First-principles data

Calculations on γ-PdCl2 with optB86b-vdW yield a V/N of 22.0 Å³ per atom. In experiments on PdCl2 (Pnnm), the volume is 23.33 Å³/atom (diffraction).